{"compound": "Ca2AuAs", "space_group": "#225", "system": "-1.5% (110) biaxial strain", "method": "PBE", "cell volume per atom [Å³ per atom]": 23.7}
{"compound": "ordered NiGe0.5Si0.5", "space_group": "#26", "system": "uniaxial strain ∥ [001]: +3%", "method": "PBE", "cell volume per atom [Å³ per atom]": 13.1}
{"compound": "TaVCSn", "space_group": "#25", "method": "PET-MAD-S 1.6 (machine-learned potential)", "cell volume per atom [Å³ per atom]": 17.4}
{"compound": "BiScAl2O6", "space_group": "#121", "method": "MACE-MPA-0 (machine-learned potential)", "cell volume per atom [Å³ per atom]": 10.4}
{"compound": "TiSiC2", "space_group": "#186", "method": "PBEsol", "cell volume per atom [Å³ per atom]": 11.7}
{"compound": "full-Heusler TiFe2Sn", "system": "-0.5% (001) biaxial strain", "method": "CHGNet 0.3.0 (machine-learned potential)", "cell volume per atom [Å³ per atom]": 13.8, "experiment": "unstrained TiFe2Sn (Fm-3m): volume 13.96 Å³/atom (diffraction)"}
{"compound": "V2C", "space_group": "P-3m1", "method": "r2SCAN", "cell volume per atom [Å³ per atom]": 10.8, "experiment": "V2C (Pbcn): volume 10.99 Å³/atom (diffraction)"}
{"compound": "Fe4Co", "space_group": "#166", "system": "-3.6% (0001) biaxial strain", "method": "PBEsol", "remark": "doubtful", "cell volume per atom [Å³ per atom]": 9.3}